DFT results

[r²SCAN] (110) LaIrP surface (space group I4₁md, tetragonal), 5.8-Å-thick slab: electron work function = 3.13 eV
[DFT-LDA] (111) Tl₂WCl₆ surface (space group Fm3̄m, cubic), 5.8-Å-thick slab: electron work function = 4.68 eV
[DFT-LDA] (110) bcc molybdenum surface, 20.1-Å-thick slab: electron work function = 4.47 eV [expt.: work function 4.95 eV ((110) face)]
[revPBE] (110) beta-NiMn surface, 8.1-Å-thick slab: electron work function = 4.27 eV
[DFT-LDA] Ga6SeS5, Cd substituting for Ga (site 3 of 6) in a sheet, 1 in 18 (remark: doubtful): electron work function = 6.03 eV
[GGA-PBE] (112̄0) TiWN₂ surface (space group P6̄m2, hexagonal), 4.3-Å-thick slab: electron work function = 4.02 eV
[GGA-PBE] ordered Hf₀.₅Zr₀.₅Se₃ (space group Pm, monoclinic), nanosheet, 2-layer: electron work function = 5.36 eV
[GGA-PBEsol] (112̄0) HfZrCO surface (space group R3m, rhombohedral), 8.1-Å-thick slab: electron work function = 3.34 eV
[r²SCAN] (010) Ta₂WMoSi₈ surface (space group Cmm2, orthorhombic), 12.0-Å-thick slab: electron work function = 4.35 eV
[r²SCAN] CrFe₂, thin film exposing the (101̄0) face, roughly 10 Å in thickness, a {211} face of the cubic parent, outermost iron substituted with manganese (remark: doubtful): electron work function = 4.09 eV
[GGA-PBEsol] (001) FeSi-type AlPt surface, 9.7-Å-thick slab: electron work function = 4.57 eV
[GGA-PBE] (100) Ti₂NiSn surface (space group Ama2, orthorhombic), 4.6-Å-thick slab: electron work function = 4.24 eV
[GGA-PBEsol] MgIn5, (10-10) film, about 10 Å thick ({11-20} on the underlying hexagonal axes): electron work function = 4.04 eV
[PBE+D4] CaAlSi, thin film exposing the (112̄0) face, about 10 Å thick, orientation given in the ordered crystal's axes, with cadmium in place of the outermost calcium: electron work function = 4.75 eV
[r²SCAN] TiSnS₄ (space group P2/m, monoclinic), nanosheet, 4-layer: electron work function = 6.49 eV
[r²SCAN] Hf2Pd (space group I4/mmm), (110) surface, 11.5 Å film: electron work function = 3.99 eV
[PBEsol+D3(BJ)] (010) ordered In₀.₅Ga₀.₅Sb surface (space group Cm, monoclinic), 11.4-Å-thick slab: electron work function = 4.30 eV
[GGA-PBEsol] EuB6 (space group Pm-3m), (110) surface, 14.6 Å film: electron work function = 5.05 eV [expt.: EuB6 (Pm-3m): work function 4.9 eV (thermionic constant term, thermionic emission)]
[GGA-PBEsol] AlGaN2 (space group R-3m), (10-10) surface, 5.1 Å film: electron work function = 4.05 eV
[r²SCAN+rVV10] TlGaSeTe (space group P63mc), sheet, 1 layer: electron work function = 4.99 eV
[GGA-PBE] (110) RuNiAl₂ surface (space group P4/mmm, tetragonal), 12.6-Å-thick slab: electron work function = 4.78 eV
[GGA-PBE] silicon disulfide, Ga(Si) in a sheet, 1 in every 8 substituted: electron work function = 6.54 eV
[GGA-PBE] titanium mononitride, thin film exposing the (112̄0) face, thickness ~7 Å, Cr replacing the outermost Ti atoms: electron work function = 4.22 eV
[GGA-PBEsol] actinium, thin film exposing the (110) face, thickness ~10 Å, La replacing the outermost Ac atoms: electron work function = 2.98 eV
[r²SCAN] (112̄0) NbSi₃C₄ surface (space group R3m, rhombohedral), 4.7-Å-thick slab: electron work function = 4.62 eV
[GGA-PBE] (101̄1) tellurium-I surface, 8.5-Å-thick slab: electron work function = 4.52 eV [expt.: Te (P3121): work function 4.7 eV (contact potential)]
[GGA-PBE] (110) ordered W₀.₅Mo₀.₅Ge₂ surface (space group Cmme, orthorhombic), 6.1-Å-thick slab: electron work function = 4.64 eV
[GGA-PBEsol] (100) PtNiAl₂ surface (space group P2₁, monoclinic), 4.7-Å-thick slab: electron work function = 4.70 eV
[r²SCAN] hafnium disilicide, thin film exposing the (001) face, thickness ~9 Å, Ta replacing the outermost Hf atoms: electron work function = 4.48 eV
[r²SCAN] (100) Ag₂NiSn surface (space group Pmn2₁, orthorhombic), 9.1-Å-thick slab: electron work function = 4.53 eV
[GGA-PBEsol] (101̄0) Mg₂PtSi surface (space group P6₃/mmc, hexagonal), 7.4-Å-thick slab: electron work function = 3.71 eV
[r²SCAN] (100) TiVGe₂Si₂ surface (space group C2, monoclinic), 6.3-Å-thick slab: electron work function = 4.31 eV